## RTP (RbTiO(PO4))
HSE06+D3 results
calculated bandgap energy: 4.93 eV
lab value: optical gap 3.44 eV (along a, polarized transmission)

## Rb3Sb2Br9 (P-3m1, trigonal)
PBE0 results
calculated bandgap energy: 3.13 eV
lab value: optical gap 2.48 eV

## RbSn2Br5 (I4/mcm)
HSE06, corrected for spin-orbit coupling results
calculated bandgap energy: 3.08 eV
lab value: optical gap 3.2 eV (powder, optical spectroscopy)

## Sn2P2Se6 (P21/c, monoclinic)
vdW-DF-cx results
calculated bandgap energy: 1.12 eV
lab value: band gap 1.73 eV (single crystal)

## FeSi-type OsSi (P213, cubic), r²SCAN-relaxed geometry
G0W0@r2SCAN results
calculated bandgap energy: 0.79 eV
lab value: band gap 0.34 eV (cubic)

## K2SiO3 (P21/c, monoclinic)
r2SCAN+D4 results
calculated bandgap energy: 4.58 eV

## orthorhombic Ba2SiO4
HSE06+D3 results
calculated bandgap energy: 6.52 eV

## Ag2VI3O11 (Pbca, orthorhombic)
HSE06+D3 results
calculated bandgap energy: 2.51 eV

## La2ZrS5 (Pnma, orthorhombic), r²SCAN-relaxed geometry
r2SCANh results
calculated bandgap energy: 1.96 eV

## defect chalcopyrite ZnGa2S4
DFT-LDA results
calculated bandgap energy: 2.34 eV

## ferroelectric NaNO2
PBE0 results
calculated bandgap energy: 5.31 eV
lab value: optical gap 3.22 eV (77 K, optical absorption onset)

## Bi4GeTe7 (P-3m1, trigonal)
GGA-PBEsol results
calculated bandgap energy: 0.33 eV
lab value: band gap 0.21 eV (electrical resistivity)

## K4Nb2S11 (Pca21), on the r2SCAN+rVV10 structure
HSE06 with spin-orbit coupling results
calculated bandgap energy: 2.28 eV

## rock-salt LiBr (Fm-3m, cubic)
PBE0 results
calculated bandgap energy: 6.90 eV
lab value: optical gap 7.2 eV (lowest absorption peak)

## tetragonal TlInTe2 (I4/mcm)
HSEsol results
calculated bandgap energy: 0.83 eV
lab value: band gap 0.86 eV (indirect)

## α-BiB3O6
r2SCAN0 results
calculated bandgap energy: 6.45 eV
lab value: band gap 4.55 eV (single crystal)